Simulation summary

HSE06 predicts that GeO8Zr3 (space group No. 121) (at 3 gigapascals) has a unit-cell parameter a of 4.984 angstrom, a unit-cell parameter c of 10.39 angstrom, a ρ of 6.100 g/cm^3, a mean nearest-neighbour (NN) spacing of 1.934 angstrom, a shortest O–X distance (X in the first shell) of 1.768 angstrom and a first-shell O bond distance (max.) of 2.156 angstrom. As measured, GeO8Zr3 (I-42m) at ambient pressure has a = 5.005, c = 10.452 Å (diffraction).
PBEsol predicts that CsNaO4Os (space group No. 82) has a ρ of 4.227 g/cm^3, a mean nearest-neighbour (NN) spacing of 2.062 angstrom, a unit-cell parameter a of 6.343 angstrom, a unit-cell parameter c of 8.009 angstrom and an average distance from the Na site to its 4 nearest neighbors of 2.326 angstrom.